Computed values

crystal, symmetry, case, method, result, experiment
NbCuO3, C2/m, +0.5% uniaxial strain along [001], HSE, calculated min. direct gap 2.280 eV, "unstrained NbCuO3 (C2/m): smallest direct gap 2.09 eV (powder, diffuse reflectance)"
Zn4O3S, I-42m, -0.8% uniaxial strain along [110], r²SCAN, calculated min. direct gap 1.308 eV, -
C26H16O2, P2_1/c, -, HSE06+D3, calculated min. direct gap 2.639 eV, -
InTeO3H, P-1, -, DD-r2SCANH, calculated min. direct gap 3.714 eV; optical transition energy (median) 8.571 eV, -
HfOSe, P4/nmm, -1.5% biaxial strain in the (110) plane, DD-r2SCANH, calculated min. direct gap 1.607 eV, -
niobium nitride (NbN), I4_1md, -, GGA-PBEsol, calculated min. direct gap 0.640 eV, -
AlIn6As6P, R3m, "-3% biaxial strain in the (0001) plane, other dimensions held", HSE, calculated min. direct gap 0.979 eV; strain energy per atom 25.78 meV/atom; average in-plane stress (σxx + σyy)/2 (tensile > 0) -5.361 GPa, -
Sn2PtS6, C2/m, at 6 GPa, HISS, calculated min. direct gap 2.429 eV; harmonic mean of the directional hole effective masses 0.502 m_e, -
CdI2-type silicon disulfide, -, at 2 GPa, HSE06+D3, calculated min. direct gap 2.902 eV; harmonic mean of the directional hole effective masses 0.458 m_e, -
Cs3NbSe2Te2, Fmm2, -, HISS, calculated min. direct gap 2.616 eV; harmonic mean of the directional hole effective masses 1.379 m_e, -
Ruddlesden–Popper Ti3Sr4O10, -, +4.5% shear strain between [110] and [001], GGA-PBEsol, calculated min. direct gap 2.049 eV, -
ordered Al0.5In0.5CrO4, P-3m1, on the lattice of ScInCr2O8, HSE, calculated min. direct gap 2.750 eV, -
ordered RbCd0.5Zn0.5F3, Fm-3m, -, AM05, calculated min. direct gap 3.296 eV, -
C5H5N3Te, P-1, -, r2SCAN+rVV10, calculated min. direct gap 1.377 eV, -
Hg2PdK2Cl8, C2/m, +3% biaxial strain in the (100) plane, sX-LDA, calculated min. direct gap 3.428 eV, -
GeSi2O6, C222, -1.6% biaxial strain in the (001) plane, HSE06@PBE, calculated min. direct gap 6.678 eV, -
Na2GeN2, C2/m, -, sX-LDA, calculated min. direct gap 1.203 eV, -
ordered BiTa0.5Nb0.5O4, P2/c, -, HSE, calculated min. direct gap 4.585 eV, -
Cu3TeS3F, R3m, -, HSE, calculated min. direct gap 1.968 eV; harmonic mean of the directional hole effective masses 0.681 m_e, -
Sn, Cmcm, -1.5% biaxial strain in the (001) plane, HSE, calculated min. direct gap 0.462 eV; strain energy per atom 4.898 meV/atom; average in-plane stress (σxx + σyy)/2 (tensile > 0) -1.407 GPa, "unstrained Sn (α, Fd-3m): band gap 0.0 eV (0 K)"
CaSbAsO6, P-31m, on the lattice of SrSbAsO6, r2SCANh, calculated min. direct gap 4.283 eV, -
ordered RuGe0.5Si0.5, P2_1, -, HSE, calculated min. direct gap 0.786 eV, "RuGe0.5Si0.5 (alloy, P213): band gap 0.2 eV (electrical transport)"
rhombohedral MoLu6O12, -, -1% uniaxial strain along [0001], GGA-PBEsol, calculated min. direct gap 1.979 eV, -
ordered Ba0.5Sr0.5Zr0.5Ti0.5O3, F-43m, "+4.5% uniaxial strain along [001], other dimensions held", HSE, calculated min. direct gap 3.675 eV, -